Computed values

With r²SCAN+rVV10, we obtain for NaHoTe2 (R-3m) an incompressibility of 35 GPa. With r²SCAN+rVV10, we obtain for Ge4AsTe5 (Immm) an incompressibility of 57 GPa. As measured, Nd2Zr2O7 (Fd-3m) has a bulk modulus of 140 GPa (powder, high-pressure X-ray diffraction). With r²SCAN, we obtain for pyrochlore Nd2Zr2O7 an incompressibility of 176 GPa. With r²SCAN+rVV10, we obtain for BaAs2S4 (P21/c) an incompressibility of 30 GPa. Calculations on MgCoGe2 (Cmcm) with r²SCAN yield an incompressibility of 105 GPa. With r²SCAN, we obtain for byströmite (MgSb2O6) an incompressibility of 187 GPa. Calculations on Ag(C4H6N2S)(NO3) (P21) with r²SCAN+rVV10 yield an incompressibility of 19 GPa. With r²SCAN, we obtain for Ni2TiGe (Fm-3m) an incompressibility of 193 GPa. Calculations on trirutile LiFe2F6 (P42nm) with r²SCAN+U yield an incompressibility of 80 GPa. With PBEsol, we obtain for Hf3Zr2N4 (C2/m) an incompressibility of 232 GPa. Calculations on CaInSb (Cmcm) with r²SCAN+rVV10 yield an incompressibility of 44 GPa. Calculations on CaDy2Te4 (P2/m) with r²SCAN+rVV10 yield an incompressibility of 37 GPa. With r²SCAN+rVV10, we obtain for GdCoAl5 (P4/mmm) an incompressibility of 100 GPa. In experiments on Yb2O3 (Ia-3), the bulk modulus is 144.37 GPa (Mn2O3 type, polycrystal, 298 K, adiabatic, resonance). Calculations on Yb2O3 (Ia-3) with r²SCAN yield an incompressibility of 156 GPa. With r²SCAN+rVV10, we obtain for YCuTe2 (P3m1) an incompressibility of 57 GPa. Calculations on Nd5GaBi3 (P63/mcm) with r²SCAN+rVV10 yield an incompressibility of 61 GPa.